Simulation summary

Q: What does PBEsol+SOC give for CrPd3 (I4/mmm) (-1.6% biaxial strain in the (001) plane)?
A: The DOS within ~0.2 eV of EF is 1.275 states/eV per atom, the max. atomic spin moment ms is 2.655 μ_B and the maximum absolute local orbital moment is 0.032 μ_B.

Task: estimate the GLLB-SC result for Cs3K2AuBi2 (R-3m) (+1.8% shear strain between [0001] and [11-20]).
Answer: calculated band-gap energy 1.8 eV

Q: What does r2SCAN+D3(BJ)-ATM+SOC give for BaMg2Si2O7 (C2/c)?
A: The effective mass of electrons is 0.43 mₑ.

Measurements on LuNi2 (F-43m) find a Debye temperature of 278 K (polycrystal, calorimetric, Cp/T against T² below 4 K).
Task: estimate the DFT-HSE06 result for LuNi2 Laves phase.
Answer: ν_VRH 0.345, vL (polycrystal) 4.168 km/s, transverse sound velocity vt of the polycrystalline aggregate 2.025 km/s and θD from elastic constants 277.4 K

Q: What does DFT-r2SCAN give for HgZnSeTe (P3m1)?
A: The formation enthalpy is -0.4 eV atom⁻¹.

Task: estimate the DFT-r2SCAN result for SrCu3Sn4O12 (Im-3).
Answer: Hill-averaged shear modulus GH 97.23 GPa, E_Hill 250.6 GPa, elastic stiffness coefficient c11 352.2 GPa, elastic stiffness coefficient c12 120.1 GPa, elastic stiffness coefficient c44 86.36 GPa and max. atomic spin moment ms 0.649 μ_B

Task: estimate the PET-OMat-S+D3(BJ) (machine-learned potential) result for CH6BF4N3 (R3m) (at 1 GPa) (remark: without LO-TO splitting).
Answer: highest-frequency Γ mode without LO–TO splitting 3548 cm-1

Q: What does HSE06+D3 give for CH3F2NOS (P-1)?
A: The calculated band-gap energy is 7.0 eV.

Task: estimate the DFT-PBEsol result for MgMnF6 (Fm-3m) (spins 90° spiral).
Answer: max. atomic spin moment ms 2.312 μ_B and E − E(FM start) -2.321 meV per Mn atom

Q: What does PET-OMat-S (machine-learned potential) give for Zr2PdNi3Al2 (P3m1)?
A: The atomic volume is 15 Å^3/atom.

Task: estimate the DFT-PBEsol result for Cu2SnAs2 (I-42d).
Answer: formation enthalpy 0.2 eV atom⁻¹

Task: estimate the PET-OMAD-S (machine-learned potential) result for Rh10SiGe5 (Pm).
Answer: formation enthalpy -0.6 eV atom⁻¹

Task: estimate the DFT-PBEsol result for Lu2Cu2S5 (P4_2/m).
Answer: formation enthalpy -1.1 eV atom⁻¹

Task: estimate the GFN1-xTB (tight binding) result for Ga2Al2As3Sb (R3m).
Answer: elastic stiffness coefficient c44 20.31 GPa, ν_VRH 0.328, calculated Vickers hardness (empirical relation) 3.561 GPa, vL (polycrystal) 4.436 km/s, transverse sound velocity vt of the polycrystalline aggregate 2.242 km/s and θD from elastic constants 259.8 K

Task: estimate the MACE-MPA-0 (machine-learned potential) result for Mg3Y3PtAuAl (P-6).
Answer: atomic volume 23 Å^3/atom

Task: estimate the DFT-PBEsol result for La2Mn2CSi2 (C2/m).
Answer: formation enthalpy -0.6 eV atom⁻¹

Task: estimate the DFT-r2SCAN result for Nb5Ru (P4/mmm) (-2% biaxial strain in the (001) plane).
Answer: atomic volume 17 Å^3/atom

Task: estimate the DFT-HSE06 result for LaPd4Ag (F-43m).
Answer: DOS within ~0.2 eV of EF 0.689 states/eV per atom

Q: What does rVV10 give for Zr2S3Se (Fmm2) (at 16 GPa)?
A: The longest Se–neighbour distance in the first coordination sphere is 2.350 Å and the relative volume variation is -12.13 %.

Q: What does TM give for NbPt3 (Pm-3m)?
A: The formation enthalpy is -0.5 eV atom⁻¹.

Q: What does HSEsol give for La4RuNi3 (Pmm2) (on the lattice of La4RuAu3)?
A: The calculated band-gap energy is 0.0 eV.

Task: estimate the DFT-r2SCAN result for Ti6C3N2 (C2/m).
Answer: DOS within ~0.4 eV of EF 0.348 states/eV per atom

Q: What does DFT-PBEsol give for BaAl2ZrO6 (R-3)?
A: The effective mass of electrons is 0.61 mₑ.

Q: What does DFT-HSE06 give for Ag4In4S6TeSe (P1) (remark: doubtful: it includes the strain energy of another functional's geometry)?
A: The formation enthalpy is -0.5 eV atom⁻¹.